crystal	symmetry	case	theory	remark	result	lab value
lanthanum manganese tin germanide LaMn6Sn4Ge2	P6/mmm	-	r2SCAN	-	magnetic moment per atom 1.69 μ_B/atom	-
ordered In0.75Al0.25Sb	Cm	Si_Sb (site 7 of 8), 1 of 16 replaced	HSE06	-	calculated E_gap (HOMO-LUMO) 0.000 eV	-
CdPb3SSeTe2	Fmmm	-	r2SCAN	doubtful: the cell and its end members may not have kept one structure	energy of mixing ΔE_mix (reference states: Pb4SSeTe2 and Cd4SSeTe2, both in space group Pmmm) -17.11 meV per atom	-
intermetallic MgRu4FeGa2	P4/mmm	neutral Mg_Ga (14-fold site), 32-atom supercell	AM05	not the ground state	electronic DOS in a window of about ±0.4 eV centered on the Fermi energy 0.902 states/eV per atom; DOS spin polarization near E_F 4.09 %; total magnetization of the cell 9.261 μ_B; largest on-site spin moment 2.324 μ_B	-
(10-10) intermetallic Cu11Al surface	P-62m	film 11.4 angstroms in thickness	HSE06	doubtful	electronic DOS in a window of about ±0.2 eV centered on the Fermi energy 0.261 states/eV per atom	-
(001) fcc aluminum surface	-	film 12.0 angstroms in thickness	rSCAN	doubtful: it includes the strain energy of another functional's geometry	surface formation energy 0.99 J/m2	Al (Fm-3m): mean surface energy = 0.98 J/m² (solid-vapor surface)
ytterbium iron germanide YbFe2Ge2	I4/mmm	-	PBEsol	-	cell parameter a 3.857 angstrom; lattice constant c 10.37 angstrom; density 9.255 g/cm^3; nearest-neighbor distance averaged over all atoms 2.468 angstrom; minimum interatomic distance 2.331 angstrom	a = 3.936, c = 10.455 Å (powder XRD)
chromium platinum boride Cr2Pt6B	-	(111) surface slab, roughly 14 angstroms thick, using the ordered phase's crystallographic axes, outermost chromium atoms replaced by molybdenum	PBEsol	-	electronic DOS in a window of about ±0.2 eV centered on the Fermi energy 0.807 states/eV per atom; DOS spin polarization near E_F 64.74 %; largest on-site spin moment 3.415 μ_B	-
(010) intermetallic FeCo5Al6 surface	Cmmm	film 12.0 angstroms in thickness	HISS	doubtful: it includes the strain energy of another functional's geometry	surface formation energy 2.86 J/m2	-
Al6P5Sb	C2	(100) surface, 11.8 Å film	r2SCAN+D3(BJ)	-	EA 4.33 eV	-
(100) ordered Rb0.8K0.2F surface	I4/mmm	film 5.9 angstroms in thickness	SevenNet-l3i5+D3(BJ) (machine-learned potential)	-	surface formation energy 0.54 J/m2	-
intermetallic TiAu2Ga	P4/mmm	-	r2SCAN	-	electronic DOS in a window of about ±0.4 eV centered on the Fermi energy 0.511 states/eV per atom; DOS spin polarization near E_F 15.18 %; largest on-site spin moment 0.882 μ_B	-
FeCoPd2AsP	I2_12_12_1	-	r2SCAN	-	mean separation ⟨d⟩ between arsenic and its 5 closest neighbors 2.308 angstrom	-
lithium permanganate	Cmcm	Cr_Mn, x_Cr = 16.7%	r2SCAN	-	total magnetization of the cell 1 μ_B; largest on-site spin moment 0.464 μ_B	-
CaPdIn5	P4/mmm	neutral N interstitial, 28-atom cell, from the pure elements	HSE06	doubtful: it includes the strain energy of another functional's geometry	E_f 0.98 eV	-
BaCaN4	C2	-	HSE06	-	calculated VBM–CBM gap 0.00 eV	-
(100) intermetallic Nb6Mo surface	C2/m	film 5.1 angstroms in thickness	r2SCAN	-	nearest-neighbor distance averaged over all atoms 2.705 angstrom; geometric slab thickness excluding atomic radii 3.812 angstrom; minimum interatomic distance 2.639 angstrom	-
cesium vanadium chloride CsVCl6	F-43m	(110) surface, film 7.1 angstroms in thickness	SevenNet-l3i5 (machine-learned potential)	-	surface formation energy 0.04 J/m2	-
BaNi2Cu3	Cmcm	neutral Ba vacancy, 24-atom cell	PBEsol	doubtful: the average over energy may be far from the value at the Fermi level itself, and can even change the other way	electronic DOS in a window of about ±0.4 eV centered on the Fermi energy 0.819 states/eV per atom	-
barium cerium nitride BaCeN2	P6_3/mmc	neutral V_Ce, 32-atom supercell	r2SCAN	-	total magnetization of the cell 3.999 μ_B; largest on-site spin moment 0.381 μ_B	-
magnesium zinc cadmium selenide Mg2Zn5CdSe8	P-42m	middle dopant pair	PBEsol	-	pair interaction energy (negative = attractive) -0.038 eV	-
rubidium rhodium hydride Rb3RhH6	Fm-3m	(110) surface, film 6.1 angstroms in thickness	r2SCAN+rVV10	-	EA 0.98 eV	-
ZrAuAl2	-	(001) film, about 13 Å thick (on the ordered crystal's own axes)	optB88-vdW	-	electronic DOS in a window of about ±0.2 eV centered on the Fermi energy 0.696 states/eV per atom	-
CuGeNO	Pmc2_1	-	SevenNet-l3i5 (machine-learned potential)	-	VRH shear modulus G 38.10 GPa; Young's modulus (Voigt–Reuss–Hill average) 91.91 GPa; Poisson's ratio from the Hill-averaged bulk and shear moduli 0.206; polycrystalline longitudinal sound velocity 4.540 km/s; aggregate shear-wave velocity V_S 2.762 km/s; Debye temperature from elastic constants 378.6 K	-